When SnMgP2 (Pmc2_1) is calculated with r2SCAN, the mean atomic volume is 25 Å^3/atom. We ran r2SCAN on Ce2SbON (P4_2/mmc) and found that its mean atomic volume is 20 Å^3/atom. We ran r2SCAN on Nd2TiN2S2 (Fmm2) and found that its mean atomic volume is 17 Å^3/atom. In experiments on InKS2 (C2/c), the volume is 27.91 Å³/atom (diffraction). We ran r2SCAN+rVV10 on TlSe-type InKS2 (I4/mcm) and found that its mean atomic volume is 25 Å^3/atom. We ran r2SCAN+rVV10 on HfScI6 (P-31m) and found that its mean atomic volume is 38 Å^3/atom. When AgSb2S3Cl (P21/m) is calculated with r2SCAN+rVV10, the mean atomic volume is 24 Å^3/atom. Experiment gives PdK2Cl4 (P4/mmm) a volume of 28.77 Å³/atom (diffraction). When PdK2Cl4 (P4/mmm) is calculated with PBE, the mean atomic volume is 31 Å^3/atom. We ran r2SCAN on CdCaPI (P6_3mc) and found that its mean atomic volume is 29 Å^3/atom. When NaSi2N3 (Cmc21) is measured, the volume is 10.59 Å³/atom (293 K, diffraction). When NaSi2N3 (Imm2) is calculated with HSE06, the mean atomic volume is 11 Å^3/atom. When HfS3 (P2_1/m) is calculated with r2SCAN, the mean atomic volume is 21 Å^3/atom. We ran r2SCAN+rVV10 on Y8Ru4N3 (P4mm) and found that its mean atomic volume is 19 Å^3/atom. In experiments on BaCu2O2 (I41/amd), the volume is 16.48 Å³/atom (diffraction). We ran HSE06 on BaCu2O2 (I41/amd) and found that its mean atomic volume is 17 Å^3/atom. When PbTlOF (Pmc2_1) is calculated with r2SCAN+rVV10, the mean atomic volume is 20 Å^3/atom. When La2O6S (C2/c) is calculated with r2SCAN+D4, the mean atomic volume is 14 Å^3/atom. We ran r2SCANh on AlLi2BS4 (I-4) and found that its mean atomic volume is 17 Å^3/atom. When HgLiB3O6 (P2_1/c) is calculated with HSE06, the mean atomic volume is 12 Å^3/atom. When BaNaHI (P4/nmm) is calculated with r2SCAN+rVV10, the mean atomic volume is 34 Å^3/atom. We ran rev-vdW-DF2 on Zr2HfI2Br4 (Cm) and found that its mean atomic volume is 27 Å^3/atom. Experiment gives WB2 (P63/mmc) a volume of 8.91 Å³/atom (diffraction). When hP12-WB2 (P6_3/mmc) is calculated with r2SCAN, the mean atomic volume is 9 Å^3/atom. We ran r2SCAN on Ba4NaB3P6 (Im-3m) and found that its mean atomic volume is 29 Å^3/atom. We ran r2SCAN+rVV10 on AlAgCl4 (Pc) and found that its mean atomic volume is 26 Å^3/atom. When XeIBr (P2_1/c) is calculated with r2SCAN+rVV10, the mean atomic volume is 47 Å^3/atom. We ran r2SCAN on Ca2Rh2H5 (P4/mmm) and found that its mean atomic volume is 10 Å^3/atom. We ran r2SCAN+rVV10 on MgGeN2 (Pmc2_1) and found that its mean atomic volume is 12 Å^3/atom.